DFT results

1. La2MnAuAl6 [P4mm]: DFT (PBE) mean atomic volume 20.9 Å3/atom
2. La2Ti2O7 [Cmc21]: r²SCAN+SOC (remark: doubtful) reciprocal of the direction-averaged inverse hole effective mass 3.950 m_0
3. wurtzite MgTe, -2.4% biaxial strain in the (0001) plane: DFT (PBE) mean atomic volume 33.4 Å3/atom [expt.: unstrained MgTe (P63mc): volume = 32.42 Å³/atom (diffraction)]
4. Ti$_2$N$_2$O [Imm2], on the lattice of Ge2N2O: DFT (PBEsol) average electron effective mass 0.59 m_0
5. fluorite-type PtIn$_2$: DFT (PBE) formation energy -0.48 eV atom⁻¹
6. NiMnSb [I-4m2]: DFT (PBEsol) (remark: not the ground state) mean atomic volume 16.5 Å3/atom [expt.: NiMnSb (F-43m): volume = 17.23 Å³/atom (diffraction)]
7. SnSi$_5$C$_6$ [Cm], +2.4% biaxial strain in the (001) plane: GFN1-xTB (tight binding) mean atomic volume 11.9 Å3/atom
8. BeZn$_2$S$_2$Se [P3m1]: r2SCAN meta-GGA mean atomic volume 18.9 Å3/atom
9. Ba$_3$Zr$_2$O$_7$ [I4/mmm]: rigid-ion Morse (force field) single-crystal elastic constant C44 39.10 GPa, Poisson's ratio (Voigt–Reuss–Hill average) 0.282, longitudinal sound velocity v$_l$ (polycrystalline) 6.020 km/s, speed of sound (shear waves, polycrystal) 3.315 km/s, Debye temperature Θ$_D$ from the average sound velocity 435.6 K
10. ordered Ba$_{0.5}$Sr$_{0.5}$ZrO$_3$ [Pmm2], +0.75% biaxial strain in the (001) plane: DFT (PBEsol) (remark: doubtful) reciprocal of the direction-averaged inverse hole effective mass 1.281 m_0
11. phi-AgIn$_2$ [I4/mcm], +1.2% biaxial strain in the (100) plane: DFT (PBEsol) c 5.657 Å, mass per unit volume 8.551 g/cm3, mean NN distance 2.898 Å, d$_{min}$(In–first shell) 2.933 Å, largest In–ligand distance in the first coordination shell 3.680 Å, lattice strain perpendicular to the (100) planes -1.179 % [expt.: unstrained AgIn2 (CuAl2 type, I4/mcm): a = 6.883, c = 5.615 Å]
12. Hg3S2Se [P-3m1]: DFT (PBE) min. optical phonon freq. at Γ (imag. as negative) -125.5 cm⁻¹